Computed values

Task: estimate the r²SCAN result for Y2CuAg (Amm2).
Answer: volume per atom 23.2 Å³/atom

Task: estimate the r2SCAN+rVV10 result for triclinic C7H3O2N2Cl (P-1).
Answer: volume per atom 11.9 Å³/atom
In experiments on C7H3O2N2Cl (P-1), the volume is 12.91 Å³/atom (294 K, diffraction).

Task: estimate the r2SCAN+rVV10 result for Cs5Re3S7 (Cm).
Answer: volume per atom 30.5 Å³/atom

Q: What does r2SCAN+rVV10 give for orthorhombic YCmSe3 (Cmcm)?
A: The volume per atom is 26.2 Å³/atom.